{"compound": "KSn2AsBr2", "space_group": "P-6m2", "system": "(11-20) surface, 6.3 Å film", "method": "HSE06", "theoretical minimum vertical band gap [eV]": 0.695}
{"compound": "B19′ NiTi (010) surface", "system": "d_slab = 8.0 Å", "expt.": "bulk NiTi (martensite, P21/m): band gap 0 eV (metallic, no gap)", "method": "PBEsol", "theoretical band gap [eV]": 0.00}
{"compound": "trigonal In₂Ga₂Se₃Te", "space_group": "P3m1", "system": "Si_Ga (next to 1 In and 3 Se), 1 out of 8", "method": "r2SCAN+D3(BJ)", "remark": "doubtful", "total spin moment m_s of the cell [μB]": 0.333, "largest single-site spin moment (m_max) [μB]": 0.039}
{"compound": "WMoS3Se", "space_group": "P3m1", "system": "neutral S vacancy (site 1 of 3), 24-atom cell, from the pure elements", "method": "MACE-MPA-0 (machine-learned potential)", "remark": "doubtful: it includes the strain energy of another functional's geometry", "defect formation enthalpy ΔH_f [eV]": 2.85}
{"compound": "1T-PtSe₂", "space_group": "P3̄m1", "system": "nanosheet, 1-layer", "method": "LDA", "remark": "doubtful: it includes the strain energy of another functional's geometry", "ΔH_f [eV atom⁻¹]": -0.31}
{"compound": "monoclinic cadmium magnesium zinc telluride (CdMg₂Zn₂Te₅)", "space_group": "Pm", "method": "LDA", "remark": "doubtful: it includes the strain energy of another functional's geometry", "enthalpy of mixing ΔH_mix from the Cm end members CdZn₄Te₅ and CdMg₄Te₅ [meV atom⁻¹]": 12.72}
{"compound": "HfRh3", "space_group": "Pm-3m", "expt.": "volume 14.96 Å³/atom (diffraction)", "method": "r2SCAN+D3(BJ)", "average volume per atom [Å^3/atom]": 14.8}
{"compound": "rhombohedral graphite (C)", "space_group": "R-3m", "system": "neutral C vacancy, 32-atom cell, from the pure elements", "expt.": "C (graphite, P63/mmc): vacancy formation energy 7 eV (experimental estimate)", "method": "PBEsol", "remark": "doubtful: it includes the strain energy of another functional's geometry", "defect formation enthalpy ΔH_f [eV]": 8.12}